| Crystal | Space group | Case | lab value | Method | Remark | Work function [eV] |
|---|---|---|---|---|---|---|
| (0 0 1)-oriented FeSi-type AuBe surface | - | 9.3 Å film | - | r2SCAN | - | 4.7 |
| rhombohedral graphite (carbon) | R-3m | free-standing 2D crystal, 2 layers | C (graphene, P63/mmc): work function = 4.39 eV (monolayer, threshold X-PEEM) | LDA | doubtful | 4.5 |